DFT results

We ran PBEsol on AuSi₂P₃ (Imm2, orthorhombic) and found that its volume is 18.9 Å³ per atom.
We ran EAM (force field) on PdAg₅ (Cmmm, orthorhombic) (biaxial ε_∥ = +2.4%, (100) plane) and found that its energy relative to the unstrained cell is 4.374 meV/atom and its mean in-plane stress, positive in tension is 1.602 GPa.
When Ge2S3 (R-3) (+2% uniaxial strain along [0001], other dimensions held) is calculated with r2SCAN+rVV10, the lowest optical phonon at the zone centre (negative if imaginary) is 88.22 cm⁻¹.
We ran rev-vdW-DF2 on HfAgGa (P-6m2) and found that its bulk modulus is 118 GPa.
We ran HSE06 on Sc₂PC (R3̄m, rhombohedral) and found that its bulk modulus is 125 GPa.
We ran HSE06 on IrAg₇ (Fm3̄m, cubic) (+3% equibiaxial strain in (001), other strain components zero) and found that its density of states within about 0.2 eV of the Fermi level is 0.305 states/eV per atom, its energy relative to the unstrained cell is 20.14 meV/atom and its mean in-plane stress, positive in tension is 5.887 GPa.
We ran r2SCAN-L on RuTi₂ (I4/mmm, tetragonal) and found that its density of states within about 0.4 eV of the Fermi level is 1.030 states/eV per atom.
When InAl₂NP₂ (I4̄m2, tetragonal) ([100]–[001] shear strain: +0.75%) is calculated with PBEsol, the computed band gap is 0.31 eV.
When CaMg₃Se₄ (Cm, monoclinic) (uniaxially strained by -3.6% along [010], zero transverse strain) is calculated with PBEsol (remark: without LO-TO splitting), the highest zone-center phonon is 314 cm⁻¹.
We ran SevenNet-0 (machine-learned potential) on chalcopyrite CuAlS₂ and found that its highest zone-centre vibration of the computed cell is 404.0 cm⁻¹.
When Ag₈Ge (I4/mmm, tetragonal) is calculated with r2SCAN-L, the density of states within about 0.4 eV of the Fermi level is 0.278 states/eV per atom.
We ran HSE06 on Ag₂ZnGeSeS₃ (Cm, monoclinic) and found that its formation energy is -0.45 eV per atom.
As measured, LiIO3 (P63) at ambient pressure has a highest zone-centre phonon of 848 cm⁻¹ (single crystal, E1 polar mode, Raman). When LiIO3 (P63) (at 10 GPa) is calculated with PBEsol (remark: without LO-TO splitting), the highest zone-center phonon is 793 cm⁻¹.
We ran r2SCAN on Ba2CaTa2O8 (R-3m) and found that its electron effective mass is 0.46 electron masses.
We ran r2SCAN on Ti₃Mn (Immm, orthorhombic) and found that its formation energy is -0.08 eV per atom.
When Li₃TaO₄ (C2/m, monoclinic) (biaxial ε_∥ = +2%, (001) plane) is calculated with r2SCAN, the energy relative to the unstrained cell is 4.929 meV/atom and the mean in-plane stress, positive in tension is 4.036 GPa.
Experimentally, In0.5Ga0.5N (alloy, wurtzite, P63mc) has a band gap of 1.75 eV (film, 295 K, optical absorption). When ordered In₀.₅Ga₀.₅N (R3m, rhombohedral) (biaxial ε_∥ = -1%, (0001) plane) is calculated with r2SCAN0, the computed smallest direct gap is 2.193 eV.
When NiCo₃Si₄ (R3, rhombohedral) is calculated with vdW-DF, the computed band gap is 0.00 eV.
We ran SevenNet-0 (machine-learned potential) on ZnZrO₃ (R3̄, rhombohedral) and found that its volume is 12.1 Å³ per atom.
We ran PBEsol on ordered ZnSe₀.₂₅S₀.₅Te₀.₂₅ (Cm, monoclinic) and found that its volume is 22.1 Å³ per atom.
When HgZrF6 (R-3) is calculated with r2SCAN (remark: doubtful: it relaxed to a cell whose proportions differ from the given one's by over 8%), the elastic constant C13 is 12.67 GPa, the elastic constant C33 is 36.03 GPa, the elastic constant C44 is 19.73 GPa, the Poisson's ratio (Hill average) is 0.151, the longitudinal speed of sound in a polycrystal is 2.074 km/s and the transverse speed of sound in a polycrystal is 1.330 km/s.
We ran PET-OMat-S (machine-learned potential) on Ta8Au (I4/mmm) and found that its volume is 18.2 Å³ per atom.
When WZnAl₂ (I4̄m2, tetragonal) (at 10 gigapascals) is calculated with PBEsol, the density of states within about 0.2 eV of the Fermi level is 0.130 states/eV per atom.
When Cl (P2₁/c, monoclinic) (at 4.5 gigapascals) is calculated with QSGW, the computed smallest direct gap is 5.254 eV.